Simulation summary

Crystal; Space group; System; Method; Remark; Result; experiment
CrSi; P4/nmm; (100) surface, 10.5 Å film; r2SCAN+SOC; doubtful; total magnetic moment per atom 0.36 Bohr magnetons per atom; -
Ca2Ga3Al intermetallic; Cm; -; PBEsol; -; E_f -0.49 eV per atom; -
YAgSSe; P21; -; HSE06; -; minimum distance between any two atoms 2.627 Å; -
platinum oxide Pt3O4; Pm-3n; -; LDA; -; density of electronic states g(E) within roughly 0.4 eV on either side of the Fermi level 0.729 states/eV per atom; -
PbRuTeO6; P312; neutral lithium interstitial (Li_{i}), 27-atom cell; PBE0; -; "net μ_spin per cell 5 μ_B; maximum local spin moment 1.360 μ_B"; -
CdHgSe2; I-42d; As substituting for Se, 1 in 16; HSE06; -; energy of substitution 1.98 eV; -
YTi2Ir2; I4/mmm; (100) surface, 6.3 Å film; SevenNet-l3i5 (machine-learned potential); -; surface energy 1.35 J/m²; -
LaIrZn11; P-1; neutral O interstitial, 26-atom cell; r²SCAN; -; largest displacement of a host atom 0.176 Å; -
Na2Al2SSe3; C2; antimony-for-sulfur substitution (SbS), 1 in 6; SCAN; -; "net μ_spin per cell 1 μ_B; maximum local spin moment 0.304 μ_B"; -
indium gallium aluminum antimonide InGaAl2Sb4; P-42m; -; r2SCAN+SOC; -; density of electronic states g(E) within roughly 0.4 eV on either side of the Fermi level 0.367 states/eV per atom; -
Y4AgZn intermetallic; P4/mmm; neutral vacancy on the yttrium sublattice (VY) (next to 4 Zn), 24-atom cell; SOGGA; -; density of electronic states g(E) within roughly 0.4 eV on either side of the Fermi level 1.173 states/eV per atom; -
GaAlAsSb; R3m; -; HSE06; -; "calculated largest E_g near the Fermi energy 0.470 eV; calculated energy separation between the highest filled and lowest empty states 0.470 eV"; -
palladium tin sulfide PdSnS4; C2/m; neutral sulfur on the tin site (SSn), 36-atom cell, from the pure elements; r2SCAN+rVV10; -; ΔE_f 3.20 eV; -
strontium sulfide SrS3; Aea2; (100) surface plane, 16.9 Å film; rSCAN; -; calculated band gap 1.39 eV; -
cobalt titanium germanide CoTi2Ge2; P4/mbm; -; PET-OMat-S (machine-learned potential); -; "VRH shear modulus G 84.92 GPa; Hill-averaged Young's modulus 213.3 GPa; elastic stiffness c11 244.4 GPa; elastic stiffness c12 109.2 GPa; elastic stiffness c13 100.1 GPa; elastic stiffness c33 208.9 GPa"; -
fluorite NpO2; -; -; PBEsol; doubtful; calculated band gap 0.00 eV; NpO2 (Fm-3m): optical gap 2.85 eV (give or take 0.1, at room temperature, by optical absorption, on an epitaxial film)
Fe2Pd8Ag intermetallic; C2/m; (100) surface plane, 13.2 Å film; r²SCAN; doubtful: the result may have an error that comes from the set-up or the analysis; maximum local spin moment 3.630 μ_B; -
magnesium rhodium zinc boride Mg2Rh5ZnB2; P4/mbm; -; AM05; -; density of electronic states g(E) within roughly 0.4 eV on either side of the Fermi level 0.353 states/eV per atom; -
Mg2Pd4AuBi intermetallic; R-3m; (11-20) surface plane, 6.8 Å film; r2SCAN+SOC; -; density of electronic states g(E) within roughly 0.2 eV on either side of the Fermi level 0.501 states/eV per atom; -
barium iridium oxide BaIrO3; C2/c; gadolinium-for-barium substitution (GdBa) (10-fold site), 1 in 6; r²SCAN; doubtful: it includes the strain energy of another functional's geometry; energy of substitution -1.37 eV; -
Ti2WCo intermetallic; Cmmm; -; PET-OMat-S (machine-learned potential); -; "VRH shear modulus G 60.75 GPa; Hill-averaged Young's modulus 163.4 GPa; Poisson's ratio (Voigt–Reuss–Hill average) 0.345; polycrystalline longitudinal elastic wave velocity v_l 5.169 km s⁻¹; polycrystalline shear wave velocity 2.516 km s⁻¹; elastic Debye temperature θ_D 344.0 K"; -
Pb2GeBr6; P-31m; antimony-for-lead substitution (SbPb), 1 in 6; r²SCAN; doubtful: the cell's symmetry or starting geometry may have kept it from a lower structure; "net μ_spin per cell 1 μ_B; maximum local spin moment 0.438 μ_B"; -
palladium indium antimonide Pd2InSb; P-6m2; -; LDA; -; density of electronic states g(E) within roughly 0.4 eV on either side of the Fermi level 0.489 states/eV per atom; -
Ti2FeIr; Fm-3m; (110) surface, 8.5 Å film; LDA; -; total magnetic moment per atom 0.00 Bohr magnetons per atom; -
Ba2AgCuTe2F2; P-4m2; bismuth-for-tellurium substitution (BiTe), 1 in 8; HSE06; -; "calculated largest E_g near the Fermi energy 1.901 eV; calculated energy separation between the highest filled and lowest empty states 0.000 eV"; -
copper indium aluminum oxide Cu2InAlO4; C2/m; neutral vacancy on the indium sublattice (VIn), 32-atom cell, from the pure elements; r²SCAN; -; ΔE_f 5.06 eV; -
Fe8Co intermetallic; I4/mmm; -; PET-OMat-S (machine-learned potential); -; mean atomic volume 11.5 Å^3/atom; -
Sc5Ru4In intermetallic; P4/mmm; -; r²SCAN; -; "a-axis length 3.232 Å; c lattice constant 16.79 Å; density 7.043 g cm⁻³; mean distance to the closest neighbouring atom 2.775 Å; minimum distance between any two atoms 2.694 Å"; -
AsS; P212121; O substituting for S (site 1 of 2), 1 in 16; LDA; doubtful: it includes the strain energy of another functional's geometry; energy of substitution -1.29 eV; -
barium nickel silicide BaNiSi; P4/nmm; (100) surface plane, 12.0 Å film; r²SCAN; -; workfunction 2.74 eV; -
ScRu2Bi; -; (110) film, about 9 Å thick, with Cu for the outermost Ru; PBEsol; -; calculated band gap 0.00 eV; -
K2RuBr6; C2/m; -; HSE06; -; minimum distance between any two atoms 2.459 Å; -